Simulation summary

compound	symmetry	system	theory	remark	result	experiment
RuTa$_{2}$O$_{6}$	P4$_{2}$/mnm	-	DFT-r2SCAN	-	density 8.96 g/cm³; energy above competing phases 80 meV/atom; cohesive energy 6.88 eV/atom	-
Ca2Si	Fm-3m	temperature: 300, mass of: Si, mass: 300.0	Boltzmann equation in r2SCAN, with Si's mass set to 300	-	mean lattice thermal conductivity at 300 K by the Boltzmann equation in r2SCAN, with one element's mass changed 4.18 W/(m K); lattice thermal conductivity in its best direction at 300 K by the Boltzmann equation in r2SCAN, with one element's mass changed 4.18 W/(m K); lattice thermal conductivity in its worst direction at 300 K by the Boltzmann equation in r2SCAN, with one element's mass changed 4.18 W/(m K); ratio of the best direction's lattice thermal conductivity to the worst's at 300 K by the Boltzmann equation in r2SCAN, with one element's mass changed 1.00; mean lattice thermal conductivity with one isotope of each element at 300 K by the Boltzmann equation in r2SCAN, with one element's mass changed 4.24 W/(m K); mean width of the phonons, as a share of their frequency, at 300 K by the Boltzmann equation in r2SCAN, with one element's mass changed 2.27 %	-
CuCrS$_{2}$	R3m	-	r2SCAN+rVV10	-	shear modulus 48 GPa; Young's modulus 124 GPa	-
Lu$_{5}$YN$_{4}$	R$\bar{3}$m	-	DFT-PBEsol	-	computed band gap 0.0 eV	-
Li$_{2}$Mg$_{12}$ScAlO$_{16}$	R$\bar{3}$m	-	r2SCAN+rVV10	-	change of the mean refractive index with pressure -0.93 10⁻³ per GPa; largest stress-optic coefficient 2.42 per TPa; largest acousto-optic figure of merit for longitudinal sound 0.26 10⁻¹⁵ s³/kg; largest Brillouin figure n⁷p²/ρv 0 10⁻⁹ m² s/kg	-
TbY$_{3}$O$_{6}$	Ia$\bar{3}$	(111) slab	DFT-r2SCAN	4f levels left out	ionization energy 5.7 eV	-
CdPbP8	P4/nmm	-	DFT-r2SCAN	-	net magnetic moment 0.0 μB/atom	-
AgScS$_{2}$	Pnma	-	r2SCANh	-	formation energy -1.5 eV/atom	-
Bi$_{4}$CdS$_{7}$	P$\bar{3}$m1	-	DFT-HSE06	-	computed band gap 1.4 eV	-
NF$_{3}$	R3m	-	the Bethe-Salpeter equation for an X-ray absorption spectrum (on r2SCAN's bands)	-	cross-section at the first peak of the N K edge by the Bethe-Salpeter equation 24.6 Mb	-
PbTh2O2	P-3m1	(01-11) surface	DFT-r2SCAN	-	surface energy 0.5 J/m2	-
SrSmFeO$_{4}$	Aem2	(001) slab	r2SCAN+U	may be polar	surface energy 1.2 J/m2	-
Rb$_{4}$Cu$_{3}$MgF$_{12}$	Im$\bar{3}$	-	DFT-HSE06	-	computed band gap 4.1 eV	-
Al7Ge2Si5Se6	P3m1	-	DFT-PBEsol	-	density 3.31 g/cm³; energy above competing phases 62 meV/atom; states at Fermi level 0.09 per eV per atom	-
BaSn$_{3}$S$_{4}$	Pm	-	strained cells' stresses (r2SCAN+rVV10)	-	longitudinal modulus, as AMSET was given it 70 GPa	-
MgAl$_{2}$S$_{4}$	Fd$\bar{3}$m	-	r2SCAN+rVV10	-	volume 19 Å³/atom	MgAl2S4 (Pnma): volume 19.10 Å³/atom (diffraction)
HgZnSi$_{2}$As$_{3}$P	Pc	-	r2SCANh	-	volume 22 Å³/atom	-
FeBeGe	I4mm	-	DFT-r2SCAN	-	bulk modulus 189 GPa	-
ZnCoRhO4	Imma	(001) surface, no spin	DFT-r2SCAN	may be polar	surface energy 2.0 J/m2	-
Fe$_{2}$F$_{7}$	Imma	-	r2SCAN+U	-	formation energy -2.3 eV/atom	-
MgS2O6Cl2	P-3	element: S, hole: whole	r2SCAN, with a whole hole	-	first inflection of the S K edge with a whole hole 2477.6 eV; first peak of the S K edge with a whole hole 2478.0 eV; cross-section at the first peak of the S K edge with a whole hole 0.321 Mb; tallest peak of the S K edge with a whole hole 2481.3 eV	-
K$_{2}$BiTaO$_{6}$	Fm$\bar{3}$m	-	G0W0 with spin-orbit coupling	-	computed band gap 2.7 eV	-
CsCdSb	P4/nmm	-	r2SCAN+rVV10	-	bulk modulus 22 GPa	-
Cs$_{4}$CdGa$_{12}$Sb$_{6}$P$_{4}$	I$\bar{4}$3m	temperature: 300, mass of: Cs, mass: 39.1	Boltzmann equation in r2SCAN, with Cs's mass set to 39.1	-	mean width of the phonons, as a share of their frequency, at 300 K by the Boltzmann equation in r2SCAN, with one element's mass changed 0.84 %; share of the heat-carrying phonons' scattering that is by four-phonon collisions at 300 K by the Boltzmann equation in r2SCAN, with one element's mass changed 3.3 %; free path beyond which half of the heat is carried at 300 K by the Boltzmann equation in r2SCAN, with one element's mass changed 91.1 nm	-